Calculations on intermetallic CaCu5 [F-43m, #216] (on the lattice of LaCu5) with SOGGA yield a computed E_gap of 0.00 eV.

Calculations on Ba1 Br1 S1 [Immm, #71] with HSE03 yield a computed E_gap of 3.19 eV.

Experiment gives unstrained WS2 (P63/mmc) a band gap of 1.49 eV (scanning tunnelling spectroscopy). With HSE06+D3(BJ), we obtain for tungstenite (tungsten disulfide) [P63/mmc, #194] (-1.5% uniaxial strain along [1-100]) a computed E_gap of 1.58 eV.

Calculations on As1 Ga3 In1 Sb3 [R3m, #160] with DFT (r2SCAN) yield a computed E_gap of 0.00 eV.

With r2SCAN+rVV10, we obtain for Al2 In3 P4 Sb1 [R3m, #160] (+4.5% biaxial strain in the (0001) plane, other dimensions held) a computed E_gap of 0.00 eV.

With GFN1-xTB (tight binding), we obtain for As1 B4 N2 P1 [Pm, #6] a computed E_gap of 1.52 eV.

With TASK, we obtain for Ge1 Mg1 O6 Sc2 [P-3m1, #164] (-1.6% biaxial strain in the (0001) plane) a computed E_gap of 0.80 eV.

Calculations on copper monotelluride [R3m, #160] with HSEsol yield a computed E_gap of 0.00 eV.

When unstrained Bi2Se3 (R-3m) is measured, the band gap is 0.3 eV (298 K). With sX-LDA, we obtain for rhombohedral bismuth(III) selenide [R-3m, #166] (+1.2% uniaxial strain along [11-20]) a computed E_gap of 0.59 eV.

With DFT-PBEsol, we obtain for YScGa2 [Amm2] a computed E_gap of 0.00 eV.

Calculations on MgZr2Si [P4/mmm] (on the lattice of MgZr2Ga) with SG4 yield a computed E_gap of 0.00 eV.

Calculations on KY2F7 [Cmmm] with DFT (LDA) yield a computed E_gap of 6.41 eV.

Calculations on intermetallic Mo6IrCu [P4/mmm, #123] with hybrid DFT (HSE06) yield a computed E_gap of 0.00 eV.

With hybrid DFT (HSE06), we obtain for H2 S1 Se1 Y2 [P-3m1, #164] a computed E_gap of 2.82 eV.

With LAK, we obtain for intermetallic CdLaCuGa2 [I-4m2, #119] a computed E_gap of 0.00 eV.

With hybrid DFT (HSE06), we obtain for LaRhGe (lanthanum rhodium germanide) [P4/nmm, #129] a computed E_gap of 0.00 eV.